Computed values

r2SCAN predicts that Si5S6 (C2/m) (-0.8% uniaxial strain along [100]) has a volume per atom of 17.9 Å3/atom.

rVV10 predicts that triclinic C₄H₂₀B₄Cl₂N₂O₆ (P1̄, No. 2) has a volume per atom of 9.4 Å3/atom.

As measured, CdSe (P63mc) has a volume of 28.05 Å³/atom (diffraction). HSE06 predicts that CdSe (Fm-3m) has a volume per atom of 23.0 Å3/atom.

PBEsol predicts that orthorhombic Tl₂MnFCl₃ (Immm, No. 71) (remark: not the ground state) has a volume per atom of 24.0 Å3/atom.